{"formula": "orthorhombic Ba2ScTaO6", "sg": "Amm2", "xc": "MACE-MPA-0 (machine-learned potential)", "average volume per atom [Å^3/atom]": 15}
{"formula": "orthorhombic Pb2Si", "sg": "Imm2", "xc": "PET-OMAD-S (machine-learned potential)", "average volume per atom [Å^3/atom]": 33}
{"formula": "monoclinic Ti3MoSi3Ge", "sg": "Pm", "xc": "PET-MAD-S 1.6 (machine-learned potential)", "average volume per atom [Å^3/atom]": 15}
{"formula": "cubic HfO2", "sg": "Fm-3m", "xc": "PBE", "average volume per atom [Å^3/atom]": 11, "expt.": "volume 11.15 Å³/atom (diffraction)"}